DFT results

La2ScGaO6 (C2/m)
functional: SevenNet-l3i5 (machine-learned potential)
heat of formation: -3.09 eV per atom

scandium lead niobium oxide ScPb$_{2}$NbO$_{6}$ (Amm2, orthorhombic)
functional: DFT (PBEsol)
m$_{h}$* (harmonic average over directions): 0.569 m_e
shear modulus (VRH average): 49.16 GPa
Young's modulus E in the Hill approximation: 128.2 GPa
polycrystalline Poisson's ratio ν (Hill average): 0.304
polycrystalline longitudinal sound velocity: 4.718 km s⁻¹

PtPd2Ga (P4/mmm)
functional: r2SCAN meta-GGA
mean density of states in a window of roughly ±0.2 eV centred on E$_{F}$: 0.833 states/eV per atom
mean Fermi speed: 3.477 10⁵ m/s
shear modulus (VRH average): 57.45 GPa
Young's modulus E in the Hill approximation: 157.2 GPa
C11: 244.5 GPa
C12: 174.0 GPa

yttrium scandium gallium nitride YSc$_{4}$GaN$_{6}$ (P3m1, trigonal)
functional: optB88-vdW
CBM effective mass: 0.29 m_e

Ti$_{4}$Si$_{2}$CN (P$\bar{3}$m1, trigonal)
functional: DFT-LDA
mean density of states in a window of roughly ±0.2 eV centred on E$_{F}$: 0.388 states/eV per atom

Mg-Ru-Ag compound Mg$_{4}$RuAg$_{3}$ (P4/mmm, tetragonal)
functional: r2SCAN meta-GGA
bulk modulus K: 81 GPa

Co-Pt-Ni compound Co$_{2}$Pt$_{6}$Ni (Fmmm, orthorhombic)
functional: PET-OMat-S (machine-learned potential)
cell volume per atom: 14.2 Å³/atom

InBi (P4/nmm), +2% uniaxial strain along [110]
functional: HSE06 hybrid DFT
remark: doubtful: the k-mesh, or the interpolation on it, may be too coarse
mean density of states in a window of roughly ±0.2 eV centred on E$_{F}$: 0.112 states/eV per atom

scandium indium gallium nitride Sc$_{2}$In$_{2}$GaN$_{5}$ (R$\bar{3}$m, rhombohedral)
functional: r2SCAN meta-GGA
shear modulus (VRH average): 103.9 GPa
Young's modulus E in the Hill approximation: 266.6 GPa
C11: 385.6 GPa
C12: 137.8 GPa
C13: 99.25 GPa

CH4N2O (P-421m), at 3 GPa
functional: HISS
calculated bandgap: 7.64 eV
observed: CH4N2O (P-421m) at ambient pressure: optical gap = 6.18 eV (optical data)

Mo-Ru-Ag-Al compound Mo$_{3}$Ru$_{3}$AgAl (Pmm2, orthorhombic)
functional: r2SCAN meta-GGA
mean density of states in a window of roughly ±0.2 eV centred on E$_{F}$: 0.906 states/eV per atom

sulphur dioxide (SO$_{2}$) (P2$_{1}$, monoclinic)
functional: SevenNet-l3i5+D3(BJ) (machine-learned potential)
remark: doubtful: it relaxed to a cell whose proportions differ from the given one's by over 8%
cell volume per atom: 17.5 Å³/atom
observed: SO2 (Aea2): volume = 18.45 Å³/atom (143 K, diffraction)

CdHg2S2Se (Cmc21), at 4.5 GPa
functional: B3LYP
calculated smallest direct gap: 1.256 eV

Ni-Cu-Al compound Ni$_{3}$CuAl$_{2}$ (P3m1, trigonal)
functional: HSE06 hybrid DFT
C33: 292.8 GPa
C44: 57.67 GPa
polycrystalline Poisson's ratio ν (Hill average): 0.338
polycrystalline longitudinal sound velocity: 5.668 km s⁻¹
transverse acoustic velocity v$_{T}$ in polycrystalline form: 2.807 km s⁻¹
Debye temperature (elastic): 409.8 K

Ga$_{4}$NP$_{2}$As (P3m1, trigonal)
functional: r2SCAN meta-GGA
mean density of states in a window of roughly ±0.2 eV centred on E$_{F}$: 0.046 states/eV per atom

Hf$_{2}$SnS$_{4}$Se$_{2}$ (P3m1, trigonal), under 1 GPa pressure
functional: rev-vdW-DF2
m$_{h}$* (harmonic average over directions): 0.310 m_e

magnesium manganese oxide MgMnO$_{3}$ (Cmcm, orthorhombic)
functional: DFT (PBEsol)
remark: not the ground state
largest single-site spin moment (m$_{max}$): 2.515 μB
magneto-crystalline anisotropy energy per atom (positive values indicate an easy axis): -0.004 meV atom⁻¹
E$_{MCA}$/V (easy axis positive): -0.053 MJ/m³
orbital part of the moment on the most strongly magnetic element: -0.025 μB
observed: MgMnO3 (R-3): ordered moment = 2.527 μB (for Mn, 3 K, powder neutron diffraction)

3R-ScCuO$_{2}$, (0001) biaxial strain, ε = +4.5%
functional: CHGNet 0.3.0 (machine-learned potential)
E$_{strained}$ − E$_{unstrained}$: 27.47 meV atom⁻¹
average in-plane stress (tensile positive): 7.225 GPa

FePt3Pd12 (P4/mmm), at 10 GPa
functional: SOGGA11
calculated bandgap: 0.00 eV

Rb2SbSeCl5 (I4mm)
functional: r2SCAN meta-GGA
calculated smallest direct gap: 0.254 eV

Sn$_{3}$NbS$_{3}$Se$_{5}$ (P3m1, trigonal)
functional: r2SCAN+rVV10
heat of formation: -0.60 eV per atom

Mo-Pt compound MoPt$_{3}$ (Pm$\bar{3}$m, cubic)
functional: r2SCAN meta-GGA
mean density of states in a window of roughly ±0.2 eV centred on E$_{F}$: 0.707 states/eV per atom
mean Fermi speed: 3.763 10⁵ m/s
spin polarization P close to the Fermi level: 67.07 %
shear modulus (VRH average): 110.0 GPa
Young's modulus E in the Hill approximation: 290.2 GPa
C11: 370.8 GPa

calcium bismuth oxide Ca$_{7}$Bi$_{3}$O$_{2}$ (I4/mmm, tetragonal), +2.4% (001) biaxial strain, out-of-plane dimension fixed
functional: r2SCAN meta-GGA
calculated bandgap: 0.00 eV

C$_{8}$H$_{12}$O$_{4}$ (P$\bar{1}$, triclinic), under 8 GPa pressure
functional: r2SCAN+D3(BJ)-ATM
calculated bandgap: 3.43 eV